DFT results

cubic Mg2Sn, under 1.5 GPa pressure by PET-OMAD-S (machine-learned potential) => Hill shear modulus 23.16 GPa, VRH Young's modulus 59.50 GPa, elastic constant C11 71.94 GPa, elastic constant C12 33.08 GPa, elastic constant C44 26.05 GPa, Poisson's ratio (Hill) 0.285 [experimental value: Mg2Sn (Fm-3m) at ambient pressure: shear modulus = 34.2 GPa (Voigt average from measured stiffnesses), C11 = 82.4 GPa (300 K), C12 = 20.8 GPa (sound velocities), C44 = 36.6 GPa (sound velocities)]
B2NP in P3m1, +3.6% shear strain between [11-20] and [1-100] by DFT-PBEsol => Hill shear modulus 186.2 GPa, VRH Young's modulus 435.0 GPa, E(ε) − E(0) 6.540 meV atom⁻¹, shear stress τ 6.607 GPa, Poisson's ratio (Hill) 0.168, longitudinal sound speed in the polycrystalline material 12.11 km s⁻¹
Cs3LiF4 in Pm-3m by DFT-PBE => Hill shear modulus 10.67 GPa, VRH Young's modulus 27.75 GPa, maximum zone-centre phonon frequency ω_max of the modelled cell 194.2 cm⁻¹, Poisson's ratio (Hill) 0.300, longitudinal sound speed in the polycrystalline material 3.094 km s⁻¹, transverse elastic wave velocity in the polycrystal 1.653 km s⁻¹
TaNbWC3 in I4mm by PET-OMAD-S (machine-learned potential) => Hill shear modulus 143.5 GPa, VRH Young's modulus 373.2 GPa, elastic constant C11 499.2 GPa, elastic constant C12 291.3 GPa, elastic constant C13 158.4 GPa, elastic constant C33 589.4 GPa
VZrTi2N4 in P4/mmm by PET-OMat-S (machine-learned potential) => Hill shear modulus 139.5 GPa, VRH Young's modulus 352.6 GPa, elastic constant C11 439.8 GPa, elastic constant C12 209.4 GPa, elastic constant C13 120.8 GPa, elastic constant C33 462.5 GPa
In4P3Sb in I-42m by DFT-PBEsol => Hill shear modulus 28.59 GPa, VRH Young's modulus 73.87 GPa, elastic constant C11 84.50 GPa, elastic constant C12 46.50 GPa, elastic constant C13 46.68 GPa
rock-salt NaF by PET-OMAD-S (machine-learned potential) => Hill shear modulus 31.29 GPa, VRH Young's modulus 76.53 GPa, elastic constant C11 97.92 GPa, elastic constant C12 20.11 GPa, elastic constant C44 27.04 GPa, Poisson's ratio (Hill) 0.223 [experimental value: shear modulus = 31.2 GPa (isotropic average of measured elastic constants), Young's modulus = 76 GPa, C11 = 97.1 GPa (single crystal), C12 = 24.2 GPa (cubic, single crystal, 298 K), C44 = 28.8 GPa (rocksalt, low-temperature limit), Poisson's ratio = 0.236 (isotropic average of measured elastic constants)]
Cd2ZnTe3 in I-4m2 by DFT-PBEsol => Hill shear modulus 16.65 GPa, VRH Young's modulus 44.39 GPa, elastic constant C11 70.40 GPa, elastic constant C12 24.33 GPa, elastic constant C13 37.50 GPa
rhombohedral Sb in R-3m by DFT-PBEsol => Hill shear modulus 28.62 GPa, VRH Young's modulus 70.72 GPa, elastic constant C11 99.78 GPa, elastic constant C12 28.55 GPa, elastic constant C13 27.90 GPa, elastic constant C33 52.27 GPa [experimental value: shear modulus = 19.3 GPa, Young's modulus = 77.9 GPa (as-cast), C11 = 101.3 GPa (single crystal, 295 K), C12 = 30.9 GPa (295 K, quoted from Pace et al.), C13 = 26.4 GPa (single crystal, ultrasonic pulse echo), C33 = 45 GPa (single crystal, 295 K)]
rock-salt RbCl by PET-OMAD-S (machine-learned potential) => Hill shear modulus 8.41 GPa, VRH Young's modulus 21.54 GPa, elastic constant C11 37.85 GPa, elastic constant C12 5.57 GPa, elastic constant C44 5.27 GPa, Poisson's ratio (Hill) 0.280 [experimental value: shear modulus = 7.4 GPa (polycrystal, 298 K), Young's modulus = 19 GPa (polycrystal, 298 K), C11 = 35.6 GPa (rocksalt), C12 = 6.2 GPa (rock salt, single crystal), C44 = 4.75 GPa (single crystal, 222 K), Poisson's ratio = 0.29 (cubic, polycrystal, 293 K)]
half-Heusler ZrNiSn in F-43m by DFT-PBEsol => Hill shear modulus 79.61 GPa, VRH Young's modulus 199.5 GPa, elastic constant C11 258.1 GPa, elastic constant C12 72.99 GPa, elastic constant C44 71.96 GPa, maximum zone-centre phonon frequency ω_max of the modelled cell 233.2 cm⁻¹ [experimental value: shear modulus = 75.1 GPa (half-Heusler, isotropic polycrystal, printed as c44, RUS), Young's modulus = 241.1 GPa (half-Heusler, polycrystal, nanoindentation)]
AuInO2 in P63/mmc by PET-OMAD-S (machine-learned potential) => Hill shear modulus 38.89 GPa, VRH Young's modulus 106.2 GPa, elastic constant C11 173.2 GPa, elastic constant C12 77.81 GPa, elastic constant C13 108.4 GPa, elastic constant C33 325.8 GPa
4H-ZnS in P63mc by PET-OMAD-S (machine-learned potential) => Hill shear modulus 34.27 GPa, VRH Young's modulus 89.37 GPa, elastic constant C11 124.5 GPa, elastic constant C12 58.50 GPa, elastic constant C13 43.62 GPa, elastic constant C33 143.4 GPa [experimental value: ZnS (F-43m): Young's modulus = 74 GPa (polycrystal, CVD, treated at high temperature and pressure); ZnS (cubic, F-43m): shear modulus = 33 GPa (293 K, polycrystal average from single-crystal data)]
Si-II by GFN1-xTB (tight binding) => Hill shear modulus 63.39 GPa, VRH Young's modulus 161.4 GPa, elastic constant C11 216.4 GPa, elastic constant C12 58.49 GPa, elastic constant C13 94.74 GPa, elastic constant C33 146.5 GPa [experimental value: Si (Fd-3m): shear modulus = 66.2 GPa, Young's modulus = 170 GPa (single crystal, LSI chip)]
AlB2-type TiB2 in P6/mmm by DFT-PBEsol => Hill shear modulus 271.1 GPa, VRH Young's modulus 606.6 GPa, elastic constant C11 679.6 GPa, elastic constant C12 67.88 GPa, elastic constant C13 109.4 GPa, elastic constant C33 475.8 GPa [experimental value: shear modulus = 237 GPa (ceramic), Young's modulus = 570 GPa (ceramic, commercial tile, manufacturer's static value), C11 = 660 GPa (single crystal, dynamic resonance), C12 = 48.98 GPa (single crystal, 300 K), C13 = 93 GPa (single crystal, dynamic resonance), C33 = 432 GPa (single crystal, dynamic resonance)]
rock-salt CaTe by DFT-PBEsol => Hill shear modulus 25.35 GPa, VRH Young's modulus 62.92 GPa, elastic constant C11 93.92 GPa, elastic constant C12 13.84 GPa, elastic constant C44 18.50 GPa
BeHgS2 in P-4m2 by DFT-PBEsol => Hill shear modulus 31.33 GPa, VRH Young's modulus 82.66 GPa, maximum zone-centre phonon frequency ω_max of the modelled cell 530.6 cm⁻¹, Poisson's ratio (Hill) 0.319, longitudinal sound speed in the polycrystalline material 4.454 km s⁻¹, transverse elastic wave velocity in the polycrystal 2.296 km s⁻¹
diamond (C) by PET-OMAD-S (machine-learned potential) => Hill shear modulus 471.1 GPa, VRH Young's modulus 1031 GPa, elastic constant C11 960.4 GPa, elastic constant C12 155.8 GPa, elastic constant C44 523.4 GPa, Poisson's ratio (Hill) 0.095 [experimental value: shear modulus = 535.7 GPa (diamond), Young's modulus = 1141 GPa (diamond, indenter tip), C11 = 1076 GPa (diamond, single crystal, 298 K, adiabatic), C12 = 125 GPa (diamond, 300 K), C44 = 576 GPa (diamond, 300 K), Poisson's ratio = 0.07 (diamond, indenter)]
KAlSi in F-43m by DFT-PBEsol => Hill shear modulus 15.24 GPa, VRH Young's modulus 40.30 GPa, elastic constant C11 92.77 GPa, elastic constant C12 10.38 GPa, elastic constant C44 6.65 GPa
BeZnSeTe in P3m1, ε_biax = -1.5% in the (0001) plane by DFT-PBEsol => Hill shear modulus 34.71 GPa, VRH Young's modulus 89.25 GPa, elastic constant C11 120.4 GPa, elastic constant C12 48.68 GPa, elastic constant C13 35.17 GPa
HfNiGe in F-43m by PET-OMat-S (machine-learned potential) => Hill shear modulus 84.47 GPa, VRH Young's modulus 211.4 GPa, elastic constant C11 252.1 GPa, elastic constant C12 86.60 GPa, elastic constant C44 85.65 GPa, Poisson's ratio (Hill) 0.251
zinc-blende GaAs in F-43m by DFT-PBEsol => Hill shear modulus 43.10 GPa, VRH Young's modulus 107.1 GPa, elastic constant C11 109.4 GPa, elastic constant C12 49.33 GPa, elastic constant C44 54.91 GPa, Poisson's ratio (Hill) 0.243 [experimental value: shear modulus = 47 GPa (polycrystal, 298 K), Young's modulus = 120.4 GPa (zincblende, isotropic polycrystal average), C11 = 119.2 GPa (single crystal), C12 = 53.8 GPa (zinc blende, 300 K), C44 = 59.5 GPa (zinc blende, single crystal, 300 K), Poisson's ratio = 0.24]
tetragonal PtS, under 7.5 GPa pressure by PET-OMAD-S (machine-learned potential) => Hill shear modulus 27.10 GPa, VRH Young's modulus 77.26 GPa, elastic constant C11 212.2 GPa, elastic constant C12 99.52 GPa, elastic constant C13 182.7 GPa, elastic constant C33 387.8 GPa
antifluorite K2Se, under 1 GPa pressure by DFT-PBEsol => Hill shear modulus 8.82 GPa, VRH Young's modulus 23.34 GPa, elastic constant C11 34.97 GPa, elastic constant C12 15.41 GPa, elastic constant C44 8.24 GPa